1. monoclinic Ta2NbCN2 [Cm, #8]: r2SCAN meta-GGA theoretical density 12.44 g/cm^3, mean nearest-neighbor separation 2.216 Å, cell parameter a 5.955 Å, unit cell dimension b 5.735 Å, c-axis lattice parameter 7.875 Å, conventional unit-cell parameter β 100.8 deg
2. ilmenite-type MgMnO3: r2SCAN meta-GGA (remark: not the ground state) theoretical density 4.392 g/cm^3, mean nearest-neighbor separation 1.913 Å, cell parameter a 4.931 Å, c-axis lattice parameter 13.71 Å, avg. NN distance at the Mg site (6 neighbors) 2.090 Å [experiment: a = 4.943, c = 13.725 Å (powder neutron diffraction)]
3. triclinic CsAuSe2O8 [P-1, #2]: r2SCAN meta-GGA theoretical density 4.926 g/cm^3, mean nearest-neighbor separation 1.803 Å, cell parameter a 4.354 Å, unit cell dimension b 5.369 Å, c-axis lattice parameter 9.462 Å, avg. NN distance at the Cs site (12 neighbors) 3.310 Å
4. trigonal LaSc2LuO6 [P3m1, #156]: r2SCAN meta-GGA theoretical density 6.465 g/cm^3, mean nearest-neighbor separation 2.175 Å, cell parameter a 3.585 Å, c-axis lattice parameter 11.53 Å, mean distance between the Sc site and its first-shell neighbors 2.217 Å
5. rhombohedral CGeSi6 [R3m, #160]: r2SCAN meta-GGA theoretical density 2.978 g/cm^3, mean nearest-neighbor separation 2.142 Å, cell parameter a 7.353 Å, c-axis lattice parameter 9.044 Å, avg. NN distance at the C site (4 neighbors) 2.037 Å
6. tetragonal ZrVBi [I4/mmm, #139]: r2SCAN meta-GGA theoretical density 8.901 g/cm^3, mean nearest-neighbor separation 2.852 Å, cell parameter a 4.362 Å, c-axis lattice parameter 13.77 Å, avg. NN distance at the Bi site (9 neighbors) 3.017 Å
7. rock salt ScS, under uniaxial strain of -0.75% in the [001] direction: r2SCAN meta-GGA theoretical density 3.643 g/cm^3, mean nearest-neighbor separation 2.585 Å, minimum first-shell coordination distance d_min of Sc 2.585 Å, distance from Sc to its farthest first-shell neighbor 2.606 Å, ⟨ε_⊥⟩ 0.072 % [experiment: unstrained ScS (Fm-3m): density = 3.59 g/cm³ (pycnometry)]
8. monoclinic Sr2MnZnO2Se2 [Cm, #8]: r2SCAN meta-GGA theoretical density 4.799 g/cm^3, mean nearest-neighbor separation 2.189 Å, cell parameter a 7.004 Å, unit cell dimension b 4.047 Å, c-axis lattice parameter 11.85 Å, conventional unit-cell parameter β 90.08 deg
9. monoclinic SrSbAs2 [C2/m, #12]: r2SCAN meta-GGA theoretical density 5.207 g/cm^3, mean nearest-neighbor separation 2.677 Å, cell parameter a 12.48 Å, unit cell dimension b 8.131 Å, c-axis lattice parameter 4.895 Å, conventional unit-cell parameter β 112.7 deg
10. cubic Ba2ScHfO6 [Fm-3m, #225]: r2SCAN meta-GGA theoretical density 6.747 g/cm^3, mean nearest-neighbor separation 2.256 Å, cell parameter a 8.363 Å, avg. NN distance at the Hf site (6 neighbors) 2.078 Å
11. rhombohedral FeAuF6 [R-3, #148]: r2SCAN meta-GGA theoretical density 5.583 g/cm^3, mean nearest-neighbor separation 1.936 Å, cell parameter a 5.180 Å, c-axis lattice parameter 14.09 Å, avg. NN distance at the Fe site (6 neighbors) 1.911 Å
12. InBiTa2O8 [P-1]: r2SCAN meta-GGA theoretical density 8.830 g/cm^3, mean nearest-neighbor separation 1.982 Å, cell parameter a 5.368 Å, unit cell dimension b 7.600 Å, c-axis lattice parameter 7.642 Å, average distance from Bi to its 7 nearest neighbors 2.451 Å
13. monoclinic Se2PtS6 [C2/m, #12]: r2SCAN+D3(BJ) theoretical density 4.842 g/cm^3, mean nearest-neighbor separation 2.432 Å, cell parameter a 11.77 Å, unit cell dimension b 3.531 Å, c-axis lattice parameter 9.984 Å, conventional unit-cell parameter β 115.7 deg
14. tetragonal Tl3InF4 [I4mm, #107]: r2SCAN+rVV10 theoretical density 8.389 g/cm^3, mean nearest-neighbor separation 2.391 Å, cell parameter a 5.073 Å, c-axis lattice parameter 12.37 Å, average distance from Tl to its 5 nearest neighbors 2.643 Å, average distance from In to its 5 nearest neighbors 2.537 Å
15. tetragonal SrAl2GaSi [I4mm, #107]: DFT (PBEsol) theoretical density 3.949 g/cm^3, mean nearest-neighbor separation 2.707 Å, cell parameter a 4.330 Å, c-axis lattice parameter 10.74 Å, avg. NN distance at the Sr site (16 neighbors) 3.381 Å
16. tetragonal CaZr2Pd2 [I4/mmm, #139]: r2SCAN meta-GGA theoretical density 6.236 g/cm^3, mean nearest-neighbor separation 2.832 Å, cell parameter a 4.653 Å, c-axis lattice parameter 10.71 Å, avg. NN distance at the Pd site (5 neighbors) 2.683 Å
17. trigonal YAu2As2 [P-3m1, #164]: r2SCAN meta-GGA theoretical density 9.760 g/cm^3, mean nearest-neighbor separation 2.653 Å, cell parameter a 4.399 Å, c-axis lattice parameter 6.424 Å, avg. NN distance at the Au site (4 neighbors) 2.610 Å
18. trigonal ScGeIO6 [P312, #149]: HSE06 hybrid DFT theoretical density 4.785 g/cm^3, mean nearest-neighbor separation 1.959 Å, cell parameter a 5.301 Å, c-axis lattice parameter 4.856 Å, avg. NN distance at the Ge site (6 neighbors) 2.385 Å
19. tetragonal Be2TeO [P-4m2, #115]: r2SCAN meta-GGA theoretical density 4.929 g/cm^3, mean nearest-neighbor separation 1.978 Å, average distance from Te to its 4 nearest neighbors 2.359 Å, average distance from O to its 4 nearest neighbors 1.851 Å
20. rhombohedral CdSn4S5 [R-3m, #166]: r2SCAN meta-GGA theoretical density 5.234 g/cm^3, mean nearest-neighbor separation 2.860 Å, cell parameter a 4.070 Å, c-axis lattice parameter 49.59 Å, avg. NN distance at the Cd site (6 neighbors) 2.776 Å
21. SrMnSnSb [Cmcm]: r2SCAN meta-GGA theoretical density 5.543 g/cm^3, mean nearest-neighbor separation 2.903 Å, cell parameter a 4.784 Å, unit cell dimension b 18.16 Å, c-axis lattice parameter 5.284 Å, average distance from Sr to its 17 nearest neighbors 3.831 Å
22. trigonal KLiBe2Sb2 [P-3m1, #164]: r2SCAN meta-GGA theoretical density 3.849 g/cm^3, mean nearest-neighbor separation 2.703 Å, cell parameter a 4.200 Å, c-axis lattice parameter 8.688 Å, avg. NN distance at the Sb site (3 neighbors) 2.495 Å
23. monoclinic Ca2ZnNiRu [Cm, #8]: r2SCAN meta-GGA theoretical density 5.117 g/cm^3, mean nearest-neighbor separation 2.695 Å, average distance from Ni to its 10 nearest neighbors 2.843 Å, average distance from Ru to its 10 nearest neighbors 2.841 Å
24. rhombohedral PbHgZn2S4 [R3m, #160]: HSE06 hybrid DFT theoretical density 5.611 g/cm^3, mean nearest-neighbor separation 2.452 Å, cell parameter a 4.000 Å, c-axis lattice parameter 42.72 Å, avg. NN distance at the Pb site (4 neighbors) 2.834 Å